DFT results

When Cu2ZnHfO4 (copper zinc hafnium oxide) in P-3m1, #164 is calculated with MACE-MPA-0 (machine-learned potential), the average volume per atom is 13.1 Å³ per atom. When Ba2ZrTiO6 in P4/mmm (+1.5% uniaxial strain along [110]) is calculated with revTPSS, the E_strain is 2.227 meV atom⁻¹ and the σ (uniaxial, tension positive) is 3.723 GPa. When α-CaAlF5 (+4.5% shear, axes [001] and [010]) is calculated with DFT-PBE, the effective mass of electrons is 0.57 m₀. When Ir2Co3Ni in C2/m (+2.4% uniaxial strain along [001], other dimensions held) is calculated with DFT-PBEsol, the density of states within about 0.2 eV of the Fermi energy is 1.339 states/eV per atom, the degree of spin polarisation around EF is -19.31 %, the maximum local spin moment is 1.648 Bohr magnetons, the E_strain is 8.531 meV atom⁻¹ and the σ (uniaxial, tension positive) is 9.460 GPa. We ran DFT (r2SCAN) on C15 YPt2 and found that its density of states within about 0.2 eV of the Fermi energy is 0.519 states/eV per atom. When cubic perovskite PbSnO3 in Pm-3m, #221 (with the lattice vectors of BaSnO3) is calculated with PBE0@PBE, the computed Eg^dir is 4.434 eV. Experiment gives unstrained PbSnO3 (Fd-3m) a band gap of 2.8 eV (powder, UV-vis diffuse reflectance). We ran DFT (LDA) on an isolated sheet of TaInPI and found that its density of states within about 0.2 eV of the Fermi energy is 0.468 states/eV per atom. We ran PET-OMat-S (machine-learned potential) on In2GaAlAs4 (indium gallium aluminum arsenide) in P3m1, #156 and found that its c44 is 25.84 GPa. When HfZrMo2N4 (hafnium zirconium molybdenum nitride) in Pmm2, #25 (ordered, space group Pmm2, 46% unlike pairs) is calculated with DFT-PBEsol, the average volume per atom is 10.6 Å³ per atom. When Ba2HfRuO6 (barium hafnium ruthenium oxide) in P4/mmm, #123 (under biaxial strain of +1.6% in the (001) plane) is calculated with DFT (r2SCAN) (remark: not the ground state), the cell length a is 4.159 Å, the cell length c is 8.092 Å, the mass per unit volume is 7.712 g/cc, the average nearest-neighbour interatomic distance is 2.202 Å, the shortest Ba–neighbor distance in the first coordination shell is 2.851 Å and the longest center-to-vertex distance in the Ba coordination polyhedron is 2.953 Å. We ran DFT (LDA) on Ge3Si in P3m1, #156 (-1% uniaxial strain parallel to [0001]) and found that its lowest zone-center optical phonon frequency (negative if imaginary) is 55.54 cm^-1. We ran DFT (r2SCAN) on Hf2Ni3Si4 (hafnium nickel silicide) in Cmce, #64 (under biaxial strain of +2% in the (001) plane) and found that its density of states within about 0.4 eV of the Fermi energy is 0.382 states/eV per atom, its E_strain is 11.20 meV atom⁻¹ and its average in-plane stress (tensile positive) is 6.547 GPa. When Ge3S5Se in P3m1 is calculated with PET-OMat-S+D3(BJ) (machine-learned potential), the c44 is 7.18 GPa and the Poisson's ratio (Voigt–Reuss–Hill average) is 0.301. We ran DFT-PBEsol on Sc2In2BN5 in Cm, #8 (remark: without LO-TO splitting) and found that its highest-frequency Γ mode without LO–TO splitting is 1108 cm^-1. When Mo2MnB2 (molybdenum manganese boride) in P4/mbm, #127 is calculated with MACE-MPA-0 (machine-learned potential) (remark: not the ground state), the ΔEf is -0.45 eV/atom. We ran DFT-PBE on SbI3 in P-31m, #162 (remark: doubtful: it includes the strain energy of another functional's geometry) and found that its ΔEf is -0.48 eV/atom. Experiment gives SbI3 (R-3) a formation enthalpy of -100.4 kJ/mol, or -0.2601 eV/atom (298 K).